Calculated properties

crystal	symmetry	case	method	remark	calculated Eg [eV]	experiment
Cd4SiSe6	Cc	-	r²SCAN+rVV10	-	1.29	band gap 1.74 eV (single crystal, direct, photocurrent quantum yield spectra)
LaGaTe2	Pmc21	-	r²SCAN+rVV10	-	0.00	-
Mg2BaF6	Pnma	-	DFT-HSE06	-	9.09	-
LaLuCu2W4O16	P1	-	DFT-HSE06	-	2.74	-
Ag2SiTe2Se	Cmc21	start: HSE06	GW (G₀W₀@HSE06)	-	1.39	-
HfCa6O8	Fm-3m	-	DD-r²SCANH with spin-orbit coupling	-	7.34	-
Bi4Rb2Se7	P21/m	-	DFT-HSE06	-	1.21	-
Bi4CaO9	Cmc21	-	DFT-r2SCAN	-	0.54	-
Zr(SO4)2	Pnma	-	G0W0 with spin-orbit coupling	-	6.67	-
AuSr2Sb	Fm-3m	-	DFT-r2SCAN	-	0.85	-
In3Bi3Se8	R-3m	-	DFT-HSE06	-	0.00	-
LuSeO3F	P21/m	-	DFT-HSE06	-	5.41	-
antiperovskite Ca3SbN	-	-	an optimally tuned hybrid with spin-orbit coupling	-	1.00	-
YDy6Pr17O36	P1	-	DFT-r2SCAN	4f levels left out	4.44	-
InCu2Se2S	Cc	-	DFT-HSE06	-	0.00	-
Ta2NdN4	Pnma	-	DFT-r2SCAN	4f levels left out	0.00	-
SiAs4S8	F-43m	-	DD-r²SCANH with spin-orbit coupling	-	1.61	-
CrBaTeO6	C2	-	r²SCAN+U	-	1.21	-
Sr2AlSbO6	Fm-3m	-	DFT-HSE06	-	4.24	-
CdCN2	R-3m	-	DFT-HSE06	-	3.64	-
SnCdAg2Se2S2	Pc	-	DFT-HSE06	-	1.32	-
MgSiSb2	I-42d	-	DFT-HSE06	-	1.48	-
Ta2MgN3	P63/mcm	-	r²SCANh	-	0.24	-
WLaN3	C2/c	-	DFT-r2SCAN	-	2.71	WLaN3 (R3c): band gap 1.2 eV (powder)